{"compound": "monoclinic Ga2Mn3Ni6RuSc6", "space_group": "C2/m", "method": "r²SCAN", "bulk modulus [GPa]": 122}
{"compound": "clinopyroxene magnesium metagermanate", "space_group": "C2/c", "method": "DD-RSH-CAM with spin-orbit coupling", "computed VBM–CBM gap [eV]": 6.63, "experiment": "MgGeO3 (Pbca): optical gap = 5.68 eV (polycrystal, 295 K, diffuse reflectance)"}
{"compound": "monoclinic O10Sb2Zr3", "space_group": "Pc", "method": "r²SCAN", "average volume per atom [Å³/atom]": 12.3}
{"compound": "monoclinic lithium tetrabromogallate (LiGaBr4)", "space_group": "P21/c", "system": "(012) surface", "method": "r²SCAN+rVV10", "γ_surf [J m⁻²]": 0.15}